DFT results

formula; space group; system; method; theoretical E_g [eV]; experimental value
MgCd2Te3; Cmc21; (110) surface, 9.0 Å film; HSE06 hybrid DFT; 2.75; -
Zn2In2GaGe; #1; -; HSE06 hybrid DFT; 0.00; -
ZrTiSe4; #10; -; HSE12; 0.66; -
Cs2PdTe2 (010) surface; #71; 16.4 Å thick; HSEsol+SOC; 0.92; -
rutile GeO2 (100) surface; -; 6.6 Å thick; HSE06@PBE; 4.15; bulk GeO2 (rutile, P42/mnm): band gap = 4.68 eV (10 K, optical absorption)
YCuP; -; (11-20) slab, thickness ≈ 8 Å, indices referred to the ordered cell, Co substituted for the outermost Cu; HSE06 hybrid DFT; 0.00; -
BaPdInSn2; -; (100) slab, thickness ≈ 10 Å, indices referred to the ordered cell, Cd substituted for the outermost In; DFT (PBEsol); 0.00; -
Co2Ag3Al3 (010) surface; #8; 5.7 Å thick; HSE06 hybrid DFT; 0.00; -
Pt7Ag5; P2/m; -; HSE12s; 0.00; -
CuMoO4; #63; -; HSE03; 3.10; -
YScIr6B; #216; -; TM; 0.00; -
Al2SbBi; -; (110) film, about 9 Å thick; HISS; 1.26; -
YScSb2; -; (001) slab, approx. thickness: 8 Å, orientation: {110} (parent cubic basis); HSEsol; 0.00; -
PtAu3 (11-20) surface; #166; 5.7 Å thick; r2SCAN+SOC; 0.00; -
TaNbMo2As8; #6; -; DFT-LDA; 0.00; -
FePd3; #139; -; r2SCAN+SOC; 0.00; FePd3 (Pm-3m): band gap = 0 eV (a metal, no gap)
Ru5Rh (10-10) surface; #155; 5.4 Å thick; HSE06 hybrid DFT; 0.00; -
Ni2CuAl2; R3m; (11-20) surface, 8.0 Å film; HSE03; 0.00; -
Ga6PAs5; #5; -; HSE06 hybrid DFT; 1.50; -
LaCN2F; -; (110) slab, thickness ≈ 13 Å, indices referred to the ordered cell, Cl substituted for the outermost F; r2SCAN meta-GGA; 3.30; -
KRhTe2; P-3m1; (10-10) surface, 14.1 Å film; r2SCAN meta-GGA; 0.46; -
Ta2W3 (10-11) surface; #166; 15.0 Å thick; HSE06 hybrid DFT; 0.00; -
GaAlB2P4 (010) surface; #8; 8.7 Å thick; HSE06 hybrid DFT; 1.40; -
CaCoNiSi2; #119; -; rMS-RPBEl; 0.00; -
Sr3Au2In7; C2/m; (100) surface, 10.0 Å film; DFT (PBEsol); 0.00; -
Pd2AuSn4; R-3m; -; r2SCAN+SOC; 0.00; -
Ti2IrGe2 (100) surface; #128; 9.6 Å thick; HSE06 hybrid DFT; 0.00; -
Co2Al3; #139; -; HSE06 hybrid DFT; 0.00; -
Cs2LiIrBr6 (11-20) surface; #164; 11.2 Å thick; HISS; 3.63; -
RuSn4; Ccce; (110) surface, 5.5 Å film; DFT (PBEsol); 0.00; -
Ta2Ti3C5 (010) surface; #71; 8.7 Å thick; r2SCAN meta-GGA; 0.00; -
Rh4Cu; R-3m; (10-11) surface, 4.6 Å film; r2SCAN meta-GGA; 0.00; -